Computed values

Calculations on zinc tin trioxide (space group R32) (at 5 GPa) with LDA+U yield a volume of 10.8 Å³/atom.
With PBE+D3(BJ), we obtain for MgIn2Se4 (space group R-3m) a volume of 27.0 Å³/atom.
With PBE+U, we obtain for Mn2NiNb2O8 (space group C2/c) a volume of 11.9 Å³/atom.
With r2SCAN, we obtain for Hf2NbN3 (space group I4/mmm) a volume of 11.3 Å³/atom.
Calculations on NaAg4Sn2 (space group R-3m) with SevenNet-0 (machine-learned potential) yield a volume of 22.0 Å³/atom.
In the lab, CaB6 (Pm-3m) shows a volume of 10.17 Å³/atom (diffraction). With r²SCAN+rVV10, we obtain for calcium boride (space group Pm-3m) a volume of 10.1 Å³/atom.
With PBE, we obtain for Pt3NiGeSi3 (space group Pm) (at 16 GPa) a volume of 13.8 Å³/atom.
With rev-vdW-DF2, we obtain for SnSiPAs (space group R3m) a volume of 22.7 Å³/atom.
With vdW-DF-C09, we obtain for Ba2BiTaO6 (space group P2_1/c) a volume of 15.7 Å³/atom.
Calculations on Sn2Si3 (space group R3m) with GFN1-xTB (tight binding) yield a volume of 26.1 Å³/atom.
In the lab, InS (Pnnm) shows a volume of 23.29 Å³/atom (diffraction). With PET-MAD-S 1.6+D3(BJ) (machine-learned potential), we obtain for indium(II) sulfide (space group R3m) a volume of 26.2 Å³/atom.
With PBE, we obtain for Hf2VC3 (space group C2/m) (+2% uniaxial strain along [010]) a volume of 11.5 Å³/atom.
Calculations on Pb3Si3N8 (space group R3) with SevenNet-l3i5 (machine-learned potential) yield a volume of 13.2 Å³/atom.
Calculations on Ir2Ni2SiGe3 (space group Pm) (at 16 GPa) with PBEsol yield a volume of 13.0 Å³/atom.
With MACE-MPA-0 (machine-learned potential), we obtain for VIrS4 (space group P2_1/c) (at 5 GPa) a volume of 15.2 Å³/atom.
Calculations on Mg2Co3Cu3C2 (space group P-4m2) (at 2.5 GPa) with r2SCAN yield a volume of 11.0 Å³/atom.